Calculated properties

1. LiZnGa (P3m1): DFT (PBEsol) mean atomic volume 15.4 Å³/atom
2. PRhY (P6₃/mmc, hexagonal): DFT (PBE) mean atomic volume 18.7 Å³/atom
3. TiPdSb (F-43m): DFT (PBE) mean atomic volume 20.3 Å³/atom
4. barium hexachloroplatinate (R3̄m, rhombohedral): r²SCAN+D3 mean atomic volume 25.5 Å³/atom
5. Y2NiGa3 (P3m1): DFT (r2SCAN) mean atomic volume 19.6 Å³/atom
6. MgPt (P4/mmm, tetragonal): DFT (r2SCAN) mean atomic volume 15.4 Å³/atom
7. ClNO₃Rb₂ (R3m, rhombohedral): DFT (PBEsol) mean atomic volume 23.9 Å³/atom
8. Ru2GaAl2 (I4/mmm): DFT (r2SCAN) mean atomic volume 13.6 Å³/atom
9. SrCd2As2 (P-3m1): DFT (r2SCAN) mean atomic volume 25.9 Å³/atom
10. TlScGa2O6 (Cm): hybrid DFT (HSE06) mean atomic volume 12.5 Å³/atom
11. CaGeP₂S₆ (Pc, monoclinic): r²SCAN+rVV10 mean atomic volume 21.7 Å³/atom
12. PtSe₄Zr (P3̄m1, trigonal): r²SCAN+rVV10 mean atomic volume 23.5 Å³/atom
13. TaVO5 (Cmcm): r²SCAN+rVV10 mean atomic volume 11.9 Å³/atom [expt.: TaVO5 (Pnma): volume 16.19 Å³/atom (diffraction)]
14. CsH₄Sc (P4/mmm, tetragonal): r²SCAN+rVV10 mean atomic volume 17.2 Å³/atom
15. Ag₂Bi₅PbRb₈ (P1, triclinic): r²SCAN+rVV10 mean atomic volume 40.8 Å³/atom
16. CaSiP2 (Fdd2): r²SCAN+rVV10 mean atomic volume 21.6 Å³/atom